Computed values

Formula, Space group, System, Functional, Remark, Result, measured
YbFe₂O₄, "R3̄m, no. 166", -, PBE+U, -, volume 13 Å³/atom, volume = 12.33 Å³/atom (diffraction)
AgAlTe2, I-42d, -, MS2, -, lattice constant a 6.295 Å; lattice constant c 12.080 Å, "a = 6.309, c = 11.85 Å (chalcopyrite, 298 K)"
covellite CuS, P63/mmc, -, rev-vdW-DF2, without LO-TO splitting, highest zone-center phonon frequency 429 cm-1, "CuS (hexagonal covellite, P63/mmc): highest zone-centre phonon = 471 cm⁻¹ (film, Raman spectroscopy)"
hexagonal InGaO₃, -, -, r2SCAN+D4, -, volume 11 Å³/atom, volume = 11.42 Å³/atom (diffraction)
blue bronze K₃Mo₁₀O₃₀, -, -, r2SCAN+D4, -, volume 14 Å³/atom, volume = 14.08 Å³/atom (diffraction)
Bi₂Mo₂O₉, "P2₁/c, no. 14", -, LDA, -, volume 14 Å³/atom, volume = 14.81 Å³/atom (diffraction)
D022 VNi₃, -, -, r2SCAN+rVV10, -, formation energy -0.2 eV/atom, -
zinc-blende BeS, F-43m, -, r2SCANh, -, volume 14 Å³/atom, -
cubic Fe₃O₄, -, -, r2SCAN+D4, -, net magnetic moment 0.6 μB/atom, "saturation moment per atom = 0.586 μB (magnetite, 0 K)"
rutile OsO₂, -, -, AM05, -, computed band gap 0.0 eV, -
Nd2Te3, Pnma, -, vdW-DF3-opt2, -, formation energy -1.5 eV/atom, Nd2Te3 (phase not stated): formation enthalpy = -190 kcal/mol (298 K)
defect chalcopyrite HgIn2Te4, I-4, on the r2SCAN+rVV10 structure, DD-RSH-CAM with spin-orbit coupling, -, computed least direct gap 1.19 eV, "band gap = 0.86 eV (defect chalcopyrite, 298 K, structure assignment uncertain)"
NaYbP₂S₆, "P1̄, no. 2", -, PBE0, -, computed least direct gap 2.41 eV, -
cubic HgF₂, -, -, r2SCANh, -, volume 14 Å³/atom, volume = 14.17 Å³/atom (diffraction)
GdAlO3 perovskite, Pnma, -, LDA, -, isotropic shear modulus 121 GPa; isotropic Young's modulus 305 GPa; isotropic Poisson's ratio 0.259; elastic constant C11 305 GPa; elastic constant C12 130 GPa; elastic constant C13 138 GPa, "shear modulus = 120 GPa (perovskite, isotropic aggregate value)"
Cs₂HfF₆, "P3̄m1, no. 164", -, r2SCAN+D4, -, highest phonon at Γ with LO-TO splitting 582 cm⁻¹, -
ZnSO4·7H2O, P212121, -, r2SCAN+D3, -, volume 9 Å³/atom, -
Th3P4-type La₃S₄, -, -, revPBE+D3, -, net magnetic moment 0.0 μB/atom, -
Rb₂CuVS₄, "Fddd, no. 70", -, HSE06, -, computed least direct gap 2.61 eV, -
tetragonal LaOCl, -, -, LAK, -, volume 20 Å³/atom, "volume = 19.47 Å³/atom (293 K, diffraction)"
akimotoite (MgSiO₃), -, -, vdW-DF3-opt2, -, elastic constant C33 349 GPa; elastic constant C44 102 GPa; elastic constant C66 145 GPa, "C33 = 382 GPa (ilmenite, single crystal), C44 = 106 GPa (ilmenite structure, 298 K), C66 = 152 GPa (ilmenite, single crystal)"
CeWO₄Cl, "Pc, no. 7", -, MS2, -, net magnetic moment 0.1 μB/atom, -
delafossite CuInO2, R-3m, -, PBE, -, highest phonon at Γ with LO-TO splitting 665 cm⁻¹, -
ZrPd, Cmcm, -, MS2, -, volume 19 Å³/atom, -